DFT results

zinc telluride [P63mc], P63mc (form 1) before relaxation
functional: DFT-PBEsol
V/N: 27.9 A^3/atom
lab value: ZnTe (F-43m): volume = 28.22 Å³/atom (diffraction)

BiSbSeTe2 [R3m], under an applied pressure of 3 GPa
functional: PBE+D3(BJ)
V/N: 28.9 A^3/atom